formula	space group	system	functional	remark	result	expt.
Th₅Rh₂ (111) surface	C2/c	-	r²SCAN	-	surface energy per unit area 1.28 J m-2	-
Nd₈Cr₇RuO₂₄ (201) surface	P-1	-	r²SCAN+U	4f levels left out	ionization energy 4.62 eV	-
ferrous orthosilicate (Fe₂SiO₄)	R3m	(01-12) facet	r²SCAN	may be polar	surface energy per unit area 1.26 J m-2	-
W	Pm-3n	-	GGA-PBEsol	-	bulk modulus B0 318 GPa	W (Im-3m): bulk modulus 323.2 GPa (298 K, isothermal)
Zr₄Fe₄Si₇	I4/mmm	-	r²SCAN	-	density 6.06 g cm⁻³; decomposition energy ΔEd (compound minus competing phases) -15 meV/atom; DOS(EF) 0.38 per eV per atom	-
TiFe₅	F-43m	-	r²SCAN	-	V/N 12.7 Å³ per atom	-
Bi₄Sb₂Se₃	P-3m1	-	HSE06	-	computed band gap 0.66 eV	-
V8C7	P4332	dilute N solute	r²SCAN	-	E_sol(N_C) -1.18 eV; E_sol(N_C) at the solubility limit 0.32 eV; ΔV per N-for-C substitution -0.7 Å^3	-
HfRhSi	Pnma	-	RPBE	−1.34 eV and −1.57 eV on other faces	energy of adsorption of CO (GGA-RPBE) -1.702 eV	-
ScIn	P4/mmm	-	r²SCAN+rVV10	-	formation energy -0.57 eV per atom	-
Nb₆OsPd (111) surface	Pm-3	-	r²SCAN	-	work function Φ 3.63 eV	-
phosphorus(V) oxide (P₂O₅)	Fdd2	-	HSE06	-	computed band gap 7.63 eV	P2O5 (amorphous): optical gap 8.6 eV (UV absorption edge)
WMoC2	Pmm2	(011) surface	r²SCAN	-	surface energy per unit area 3.72 J m-2	-
Cu₁₅Si₄ (111) surface	I-43d	-	r²SCAN	on the Cu side of (111), next to Cu	activation barrier Ea for H₂O(ads) dissociation calculated with the r2SCAN functional 1.10 eV; activation barrier Ea for dissociative adsorption of H₂O(g) calculated with the r2SCAN functional 0.47 eV; r2SCAN dissociative adsorption energy of H₂O (adjacent fragments) -0.86 eV; ETS for H₂O dissociation in r2SCAN 0.466 eV	-
NiSi₂₆C₂₇	F-43m	-	r²SCAN	-	V/N 10.4 Å³ per atom	-
Nb₃AlC	Cmcm	pH: 7	a Pourbaix diagram (r²SCAN, with tabulated energies of ions and oxides)	-	energy above the Pourbaix hull at pH = 7 and E = 1.23 V 7.52 eV per atom; proportion of atoms other than O and H forming aqueous or gaseous species at 1.23 V and pH 7 20 %; volume of oxygen-bearing solid decomposition products relative to the original volume at 1.23 V and pH 7 2.1	-
ZnAl₂GeN₄	I-42m	-	DD-RSH-CAM	-	computed band gap energy Eg from DD-RSH-CAM 4.92 eV	-
Sr2As	I4/mmm	(103) surface	r²SCAN	perhaps lowered by a distortion	surface energy per unit area 0.47 J m-2	-
BaPd2Sb2	I4/mmm	(112) surface	r²SCAN	-	surface energy per unit area 0.61 J m-2	-
ZrNi₄Ag	F-43m	-	r²SCAN	-	formation energy -0.32 eV per atom	-
Sc₂Zr₃N₄	P-3m1	-	revTPSS	-	formation energy -1.76 eV per atom	-
Cu₂ZnIn₂S₅	C222₁	-	DD-r²SCANH with spin-orbit coupling	-	computed band gap 1.47 eV	-
strontium orthoplumbate (Sr₂PbO₄)	Pbam	-	HSE06	-	formation energy -2.05 eV per atom	formation enthalpy -1565 kJ/mol (powder, 298.15 K, isoperibol solution calorimetry in 6M HCl)
wurtzite zinc(II) selenide	P6₃mc	substitutional gold impurity at the zinc site	the study of a defect (r²SCAN, against HSE06's band edges, with one trapped carrier's self-interaction removed)	-	defect formation energy (DFE) with EF at the center of the band gap, under defect-favoring growth conditions 0.88 eV	-
Rh₂ZnAl	P4/mmm	-	r²SCAN	-	formation energy -0.86 eV per atom	-
BaPb₇Ti₁₂O₃₂	Cm	-	HSE06+D3	-	formation energy -2.63 eV per atom	-
Nb4O5	Cmmm	-	r²SCAN	-	net spin moment 0.00 μ_B/atom	-
Ni32C	Pm-3m	no spin	r²SCAN	-	density 9.23 g cm⁻³; cohesive energy of the solid 4.62 eV per atom; DOS(EF) 2.849 per eV per atom	-
TiGeSi	Cmcm	(010) surface	r²SCAN	-	surface energy per unit area 1.16 J m-2	-
ordered Mg₀.₅Zn₀.₅Se	P-4m2	substitutional sodium impurity at the magnesium site	r²SCAN+rVV10, against HSE06's band edges	-	acceptor charge transition level referenced to the VBM 0.74 eV; depth of the defect's deepest level from the nearer band edge 0.74 eV	-
Ti2Ge3Si	C2221	compare: mixture	LDA against the same mixture relaxed again	-	formation energy with respect to competing phases (LDA) -26 meV/atom	-
DyMnO3	P63cm	-	r²SCAN	-	modulus of rigidity 78 GPa; E 203 GPa	-